First-principles data

With r2SCAN+rVV10, we obtain for VOBr2 [Immm] a mean atomic volume of 20.7 Å3/atom.
Calculations on Na4Al3Si3O12(O2) [P1, #1] with r2SCAN meta-GGA yield a mean atomic volume of 14.2 Å3/atom.
With r2SCAN meta-GGA, we obtain for Ta3O7F [Imm2, #44] a mean atomic volume of 12.2 Å3/atom.
With r2SCAN meta-GGA, we obtain for SmMgTl [P-62m, #189] a mean atomic volume of 26.3 Å3/atom. Measurements on SmMgTl (P-62m) find a volume of 25.92 Å³/atom (diffraction).
With r2SCAN meta-GGA, we obtain for ilmenite-type lithium tantalate [R-3, #148] a mean atomic volume of 11.2 Å3/atom. In experiments on LiTaO3 (R3c), the volume is 10.57 Å³/atom (293 K, diffraction).
With r2SCAN meta-GGA, we obtain for Ca4Ag4Cd [I4/mmm, #139] a mean atomic volume of 27.2 Å3/atom.
Calculations on Mg2I2O9 [Cm, #8] with r2SCAN meta-GGA yield a mean atomic volume of 12.3 Å3/atom.
With DFT (PBE), we obtain for NbRuSi [Ima2] a mean atomic volume of 14.8 Å3/atom.